Computed values

We ran PBEsol+DMFT on Ti2Cd in I4/mmm and found that its max. long-lived d moment (PM state) is 0.121 μ_B, its max. d-shell μ_inst is 1.698 μ_B and its quasiparticle mass renormalisation is 1.197.
We ran r²SCAN on wurtzite ZnO in P63mc and found that its theoretical bandgap is 1.23 eV. As measured, it has a band gap of 3.3 eV (hexagonal).
We ran PET-OMat-S (machine-learned potential) on Heusler Co2MnGa in Fm-3m (+1.5% uniaxial strain along [111]) (remark: without LO-TO splitting) and found that its maximum zone-center phonon frequency (no LO-TO splitting) is 260 cm-1. When Co2MnGa (Fm-3m) is measured, the highest zone-centre phonon is 260 cm⁻¹ (film, room-temperature infrared reflectance and transmittance).
We ran SCAN on Sn in C2/m and found that its N(E) within ~0.2 eV of E_F is 0.070 states/eV per atom.
We ran HSE on MgCuNiAl in F-43m and found that its K_0 is 111 GPa.
When Ru2IrNi2Al5 in P4mm is calculated with HSE, the theoretical bandgap is 0.00 eV.
When GePTe3 in R-3 (-1.5% biaxial strain in the (0001) plane) is calculated with PET-OMAD-S+D3(BJ) (machine-learned potential) (remark: without LO-TO splitting), the maximum zone-center phonon frequency (no LO-TO splitting) is 287 cm-1.
We ran r²SCAN on YPt3Ge in P4mm and found that its phonon-limited basal-plane resistivity at room temperature is 22.52 μΩ·cm, its phonon resistivity ρ_ph parallel to c at room temperature is 13.47 μΩ·cm, its total EPC strength λ is 0.362 and its 300 K electron mean free path is 8.443 nm.